DFT results

Ge3Ga2Te6 (R3m), -2% biaxial strain in the (0001) plane by rev-vdW-DF2 => atomic volume 26.9 A^3/atom
Dy3FeGaSe7 (P63) by DFT-PBE => atomic volume 23.5 A^3/atom [expt.: volume = 23.07 Å³/atom (293 K, diffraction)]